WSSe in P-3m1, +2.4% uniaxial strain along [1-100] | PBE+D3(BJ) | a-axis length 3.269 Å | c 12.41 Å | ρ 8.648 g/cm³ | average nearest-neighbour interatomic distance 2.452 Å | smallest first-neighbour distance of sulfur 2.414 Å | maximum first-shell S–neighbour separation r_max 2.432 Å
Ga4TeSe3 in P3m1, +0.75% shear strain between [1-100] and [0001] | DFT (LDA) (remark: doubtful: the gap is so narrow that the bands may be inverted) | mh* (harmonic average over directions) 0.101 m0
GeBiGaTe4 in R3m, biaxially strained by +2% in the (0001) plane | rev-vdW-DF2 | lattice strain Δd/d0 of the (0001) planes -2.509 %
K3Cl2Br in P-3m1 | GW (G₀W₀@PBE) | calculated band-gap energy 7.12 eV
TaNb2CN2 in C2 | DFT (LDA) | ΔHf -1.16 eV/atom
SnPtTe4 in C2/m | optB88-vdW | lowest optical phonon frequency at Γ (imaginary shown as negative) 54.99 1/cm
HfZrTiN3 in P3m1, +1.5% biaxial strain in the (0001) plane | DFT-PBEsol | mean atomic volume 11.0 A^3/atom
Sn2Si3CGe4 in Imm2 | vdW-DF | ΔHf 0.31 eV/atom
CoNiGeSi in P21, +2.4% strain along the [100] axis, no transverse cell relaxation | DFT (LDA) | calculated band-gap energy 0.00 eV
α-lithium metagallate in R-3m | DFT-r2SCAN | mean atomic volume 8.8 A^3/atom [measured: LiGaO2 (Pna21): volume 10.75 Å³/atom (diffraction)]
Pb2FeBiO6 in P4/mmm, on the lattice of Pb2FeNbO6 | RPBE | magnetic moment per atom 0.38 μB per atom
La2MnFeSi2 in P-4m2 | revTPSS | average DOS within approximately ±0.2 eV of the Fermi level 0.908 states/eV per atom | degree of spin polarisation around EF -51.46 % | largest on-site spin moment 2.120 μB
MoWS2Se2 in P-6m2 | DFT (LDA) | calculated direct band gap 1.179 eV [measured: MoWS2Se2 (alloy, P63/mmc): optical gap 1.74 eV (nanostructure, UV-Vis absorbance)]
ZrTaNb2N4 in P4/mmm | DFT-PBEsol | ρ 9.876 g/cm³ | average nearest-neighbour interatomic distance 2.189 Å | a-axis length 3.129 Å | c 8.827 Å | average Zr-site bond length (6 nearest neighbors) 2.223 Å
Al3PAs2 in P63mc | GFN1-xTB (tight binding) | lowest optical phonon frequency at Γ (imaginary shown as negative) 37.21 1/cm
PbGe3 in P63mc | revPBE | calculated band-gap energy 0.00 eV
TiMo5 in P4/mmm, +2% uniaxial strain along [100] | DFT-PBE (remark: doubtful: the k-mesh, or the interpolation on it, may be too coarse) | average DOS within approximately ±0.2 eV of the Fermi level 0.563 states/eV per atom
ScAl3N4 in Cm | LAK | mean atomic volume 11.5 A^3/atom
Zr2N2O in P1, -3% axial strain in the [001] direction | DFT-PBE | maximum first-shell Zr–neighbour separation r_max 2.513 Å | average strain perpendicular to the loading direction 0.734 %
Nb2S3Se, sheet, on the lattice of Mo2S3Se | DFT-PBEsol | average nearest-neighbour interatomic distance 2.447 Å | thickness between the outermost atoms 3.412 Å | average Nb-site bond length (6 nearest neighbors) 2.462 Å
CuIn4GaS8 in F-43m, -2% biaxial strain in the (111) plane | DFT-PBE | average DOS within approximately ±0.4 eV of the Fermi level 0.074 states/eV per atom | strain energy 8.158 meV per atom | ⟨σ∥⟩ (tension positive) -2.872 GPa
Ti2N2O in Cmc21 | MACE-MPA-0 (machine-learned potential) | Voigt–Reuss–Hill shear modulus 25.72 GPa | aggregate Young's modulus Y (VRH) 68.76 GPa | isotropic Poisson ratio (VRH) 0.336 | speed of sound (longitudinal, polycrystalline) 6.157 km s⁻¹ | transverse sound velocity vt of the polycrystalline aggregate 3.057 km s⁻¹ | elastic Debye temperature θD 398.3 K
Si3C2 in Imm2, at 20 GPa | LAK | average DOS within approximately ±0.2 eV of the Fermi level 0.153 states/eV per atom
PbZnSe2 in R-3m | PET-MAD-S 1.6 (machine-learned potential) | second-order elastic constant C44 26.17 GPa | isotropic Poisson ratio (VRH) 0.349 | speed of sound (longitudinal, polycrystalline) 3.459 km s⁻¹ | transverse sound velocity vt of the polycrystalline aggregate 1.667 km s⁻¹ | elastic Debye temperature θD 194.3 K
CsLaTi2O6 in P4/mmm | PW91 | calculated band-gap energy 1.62 eV
K2TaNbO6 in P4/mmm, +1% biaxial strain in (110), no Poisson relaxation | DFT-PBEsol | lowest optical phonon frequency at Γ (imaginary shown as negative) -195.6 1/cm
NbMoSe3Te in P3m1, +2% biaxial strain in (0001), no Poisson relaxation | DFT (LDA) | average DOS within approximately ±0.2 eV of the Fermi level 0.551 states/eV per atom
PbGeCSi in P3m1 | PET-OMAD-S (machine-learned potential) | bulk modulus B0 79 GPa
Nb2W2As3P5 in Cm | PET-OMat-S (machine-learned potential) | mean atomic volume 16.5 A^3/atom
Fe3Pt2Ni3 in Pmmm, biaxially strained by +1% in the (010) plane | DFT-PBEsol | magnetic moment per atom 1.40 μB per atom
Au2PbGeSe4 in I-4 | DFT-PBEsol | mean atomic volume 27.6 A^3/atom
Na6LiAgS4 in C2/m, +1% biaxial strain in the (010) plane | HSE06@PBE | calculated band-gap energy 3.43 eV